Y2GeI2 in R-3m, no. 166 by optB86b-vdW => mass density 5.23 g/cm^3, formation energy ΔEcp relative to the most competing phases -47 meV/atom
ThTcRuP2 (thorium technetium ruthenium phosphide) in Pnma, no. 62 by DFT-r2SCAN => mass density 9.16 g/cm^3, formation energy ΔEcp relative to the most competing phases 69 meV/atom, cohesion energy 6.05 eV/atom, Fermi-level density of states 0.61 per eV per atom
HfO2: the (−111) surface of monoclinic HfO2 with 1 O and 4 H added, structure b7c3f3 by PBEsol => E − E_start -1.89 eV
K2Ag3Ca3Br11 (potassium silver calcium bromide) in Cm, no. 8 by r2SCAN+rVV10 => magnetic moment per atom 0.00 Bohr magnetons per atom
C49 TiSi2 by DFT-r2SCAN => atomic volume 14.2 Å³ per atom [observed: TiSi2 (Fddd): volume 14.14 Å³/atom (diffraction)]
FeCoGa2 intermetallic in Fm-3m, no. 225, NSP calculation by DFT-r2SCAN => mass density 9.14 g/cm^3, cohesion energy 3.77 eV/atom, Fermi-level density of states 0.392 per eV per atom
Zn4Te3Se in P-43m, no. 215 by r2SCAN+D4 => atomic volume 26.7 Å³ per atom
Gd2ZrC2Cl in P-3m1, no. 164 by DFT-r2SCAN (remark: the magnetic order is undecided) => magnetic moment per atom 2.36 Bohr magnetons per atom